Computed values

1. Sc2InAlN4 (I-4m2), +1.6% biaxial strain in the (100) plane: PET-MAD-S 1.6 (machine-learned potential) elastic strain energy 6.864 meV atom⁻¹, mean biaxial stress (tension positive) 6.051 GPa
2. ordered Hf$_{0.5}$Zr$_{0.5}$Cl$_4$ (P2, #3): PBE+D3(BJ) (remark: doubtful) electron effective mass m* 6.67 m_e
3. H$_4$CoO$_2$BrCl (Cm, #8), spin-paired calculation: TPSS average volume per atom 12.8 Å3/atom
4. WHfS3Se (P3m1): DFT (LDA) density of states N(E) averaged over approximately E$_F$ ± 0.2 eV 0.256 states/eV per atom
5. BiSbSe3, sheet: LAK (remark: doubtful) EA 4.73 eV
6. Sc$_3$RuC$_4$ (Immm, #71), ε$_{biax}$ = -3% in the (001) plane: PET-MAD-S 1.6 (machine-learned potential) average volume per atom 11.0 Å3/atom [lab value: unstrained Sc3RuC4 (Immm): volume = 11.51 Å³/atom (293 K, diffraction)]
7. Mn$_2$Fe$_3$Pd$_7$ (Fmmm, #69): DFT (LDA) (remark: not the ground state) density of states N(E) averaged over approximately E$_F$ ± 0.4 eV 0.925 states/eV per atom, electron spin polarization in an energy window around E$_F$ -37.10 %, largest local spin magnetic moment μ$_{spin}$ 3.499 μB
8. ordered HgS$_{0.5}$Se$_{0.5}$ (Pmn2$_1$, #31): DFT-PBEsol mass per unit volume 7.812 g/cc, average nearest-neighbor distance ⟨d$_{NN}$⟩ 2.572 Å
9. Al$_6$NP$_3$Sb$_2$ (P3m1, #156): PET-OMAD-S (machine-learned potential) stiffness matrix element C11 64.38 GPa, stiffness matrix element C12 97.85 GPa, stiffness matrix element C13 49.19 GPa, stiffness matrix element C33 156.5 GPa, stiffness matrix element C44 23.21 GPa
10. LaTaO$_2$S$_2$ (R$\bar{3}$m, #166): DFT-PBE orientationally averaged effective hole mass (harmonic average) 0.881 m_e
11. Au$_3$Ag$_3$Sn$_2$ (Pmm2, #25), -1.6% uniaxial strain parallel to [010]: DFT-PBEsol longest center-to-vertex distance in the Ag coordination polyhedron 3.108 Å, average strain perpendicular to the loading direction 0.663 %
12. TiPdSn (F$\bar{4}$3m, #216), keeping the HfPdSn lattice: hybrid DFT (HSE06) computed band gap 0.74 eV